C4H6N2O6 (P-1): theory against experiment

### Volume
| source | value | notes |
|---|---|---|
| r²SCAN+rVV10 | 8.63 Å³/atom | calculated |
| expt. | 9.17 Å³/atom | 150 K, diffraction |